We ran DFT-LDA on Pb2BiTaO6 (space group P4/mmm) (on the lattice of Ba2BiTaO6) and found that its density of states within about 0.2 eV of the Fermi level is 0.160 states/eV per atom. When YScAlN3 (space group Imm2) is calculated with r²SCAN, the hole mass (harmonic mean over directions) is 0.434 m_e. We ran GGA-PBE on MgZn6O7 (space group Cm) (+1.5% biaxial strain in the (001) plane) and found that its electron effective mass is 0.16 m_e. We ran GGA-PBEsol on RuW7 (space group Im-3m) (-1.6% strain applied along the [111] axis) and found that its lattice constant a is 6.264 Å, its density is 18.76 g/cm³, its mean distance to the nearest neighbour is 2.674 Å, its shortest distance from W to its first shell of neighbours is 2.674 Å, its longest distance from W to its first shell of neighbours is 2.725 Å and its mean transverse strain is 0.489 %. We ran GGA-PBE on LiSr3SbO6 (space group R-3c) and found that its density is 5.078 g/cm³, its mean distance to the nearest neighbour is 2.172 Å, its lattice constant a is 9.879 Å, its lattice constant c is 11.32 Å and its mean distance from the Sb site to its 6 nearest neighbours is 2.023 Å. We ran SevenNet-l3i5 (machine-learned potential) on B3P2As (space group Cmc21) and found that its formation energy is -0.3 eV/atom. When ordered W0.6Mo0.4C (space group Cm) is calculated with GGA-PBEsol, the formation energy is -0.2 eV/atom. We ran GGA-PBEsol on rhombohedral LaAlO3 (space group R-3c) and found that its lowest optical phonon at the zone centre (negative if imaginary) is 25.86 cm⁻¹, its mean electronic relative permittivity is 4.756, its long-wavelength refractive index (mean over directions) is 2.181 and its birefringence (extraordinary less ordinary index) is -0.019. Measurements on it find an electronic permittivity of 4.51 (perovskite, single crystal, FTIR reflectivity with factorized TO-LO fit) and a refractive index of 2 (single crystal, at 611 nm). When Ge3Sb4 (space group P63/m) is calculated with TPSS (remark: doubtful: it includes the strain energy of another functional's geometry), the formation energy is 0.2 eV/atom. When V4Mn2O9F3 (space group Amm2) is calculated with r²SCAN, the largest spin moment on one atom is 3.870 μB. When Co3NiSi8 (space group Pmmm) (biaxially strained by +3% in the (001) plane) is calculated with GGA-PBEsol (remark: doubtful: the average over energy may be far from the value at the Fermi level itself, and can even change the other way), the density of states within about 0.4 eV of the Fermi level is 0.285 states/eV per atom. When GaBAsSb (space group Immm) is calculated with PW91, the volume is 20 Å³/atom. We ran GGA-PBEsol on SnGeSi2O8 (space group Imm2) (biaxially strained by +2.4% in the (100) plane) and found that its theoretical smallest direct gap is 2.078 eV. When a two-dimensional crystal of ordered TiTe1.5S0.5 (+3% equibiaxial in-plane strain) is calculated with r²SCAN, the work function is 5.2 eV. We ran AM05 on a two-dimensional crystal of VReS4 (+2% equibiaxial in-plane strain) and found that its ionization potential is 5.6 eV. When ordered NiGe0.5Si0.5 (space group Pmm2) (biaxially strained by +1% in the (001) plane) is calculated with PET-OMat-S (machine-learned potential), the energy relative to the unstrained cell is 1.859 meV/atom and the mean in-plane stress, positive in tension is 2.349 GPa. When HfV2Nb2N5 (space group R3m) is calculated with PET-MAD-S 1.6 (machine-learned potential) (remark: without LO-TO splitting), the highest zone-center phonon is 612 cm-1. We ran GGA-PBE on Hf2ZrTiO8 (space group Cm) and found that its electron effective mass is 1.07 m_e. We ran optB88-vdW on ZrHfSiO6 (space group P2) (at 0.5 gigapascals) (remark: doubtful) and found that its hole mass (harmonic mean over directions) is 2.362 m_e. When ordered W0.5Mo0.5Te2 (space group P-6m2) is calculated with DFT-LDA, the lowest optical phonon at the zone centre (negative if imaginary) is 27.94 cm⁻¹. When K2CdSe2O6 (space group R-3m) (+1% biaxial strain parallel to (0001), zero out-of-plane strain) is calculated with GGA-PBEsol, the energy relative to the unstrained cell is 1.500 meV/atom and the mean in-plane stress, positive in tension is 1.439 GPa. We ran CHGNet 0.3.0 (machine-learned potential) on CoCu (space group P-6m2) (biaxially strained by +0.8% in the (10-10) plane) and found that its energy relative to the unstrained cell is 0.573 meV/atom and its mean in-plane stress, positive in tension is 1.105 GPa. When SnGeSi (space group Cm) is calculated with PET-MAD-S 1.6 (machine-learned potential), the formation energy is 0.1 eV/atom. When TiHfO4 (space group F-43m) (+1% biaxial strain in the (001) plane, other dimensions held) is calculated with r²SCAN, the theoretical smallest direct gap is 4.472 eV. We ran r²SCAN on Li7HfO6 (space group R3) (remark: doubtful: it includes the strain energy of another functional's geometry) and found that its formation energy is -2.3 eV/atom. We ran GGA-PBEsol on CsLiMoS4 (space group F-43m) and found that its electron effective mass is 3.18 m_e. We ran PBE+D3(BJ) on Sb3B5N8 (space group P3m1) and found that its volume is 12 Å³/atom. We ran MACE-MPA-0 (machine-learned potential) on Ba2SrZrTi2O9 (space group Cmmm) and found that its formation energy is -3.3 eV/atom. We ran PBE+U on MgV2O4 (space group I41/a) and found that its largest spin moment on one atom is 1.900 μB. In experiments on MgV2O4 (tetragonally distorted spinel, I-4m2), the ordered moment is 0.47 μB (for V, neutron diffraction). When In3GaSe2S2 (space group P3m1) (at 6 gigapascals) is calculated with DFT-LDA, the theoretical band gap is 0.6 eV. We ran GGA-PBE on ZrMo3Fe3Ge6 (space group Cmm2) (+1.2% [010]/[100] shear strain) (remark: not the ground state) and found that its density of states within about 0.4 eV of the Fermi level is 0.630 states/eV per atom, its spin polarisation near the Fermi level is -21.85 %, its largest spin moment on one atom is 2.236 μB, its energy relative to the unstrained cell is 0.652 meV/atom and its shear stress is 1.116 GPa. When Ga3As2Bi (space group I-4m2) is calculated with DFT-LDA, the formation energy is -0.1 eV/atom.